Calculated properties

HSEsol run on tetragonal Hf3Ru2Ir(101) slab in P4/mmm, film 9.2 angstroms in thickness finished: theoretical electronic band gap = 0.00 eV
MS-PBEl run on hexagonal Au3Ag3Al2(10-10) slab in P-62m, film 12.5 angstroms in thickness finished: theoretical electronic band gap = 0.00 eV
HSE06 run on monoclinic ordered Cs0.6Rb0.4I(100) slab in C2/m, film 22.9 angstroms in thickness finished: theoretical electronic band gap = 3.82 eV
r2SCAN+D3(BJ) run on monoclinic ordered Hf0.8Zr0.2S2 in C2/m finished: theoretical electronic band gap = 1.28 eV
r2SCAN run on ErTiGe in P4/nmm finished: theoretical electronic band gap = 0.00 eV
HSE06 run on UBi2O6 in P-3m1, (11-20) surface, 5.8 Å film finished: theoretical electronic band gap = 3.20 eV
HSE06 run on trigonal CoCu2Al3(11-20) slab in P3m1, film 8.2 angstroms in thickness finished: theoretical electronic band gap = 0.00 eV
r2SCAN run on rhombohedral InBiTe2(11-20) slab in R3m, film 11.0 angstroms in thickness finished: theoretical electronic band gap = 0.72 eV
HISS run on HfZr4C4N in I4/mmm, (110) surface, 9.3 Å film finished: theoretical electronic band gap = 0.00 eV
sX-LDA run on orthorhombic AgCuS in Pnma finished: theoretical electronic band gap = 1.11 eV [lab value: AgCuS (room-temperature orthorhombic (beta), Cmc21): band gap = 1.25 eV (powder, 300 K, diffuse reflectance)]
DSH run on tetragonal Li3PS4 in I-42m finished: theoretical electronic band gap = 4.91 eV
N12-SX run on Pb4SnSSe4 in I4/m, (100) surface, 19.1 Å film finished: theoretical electronic band gap = 1.32 eV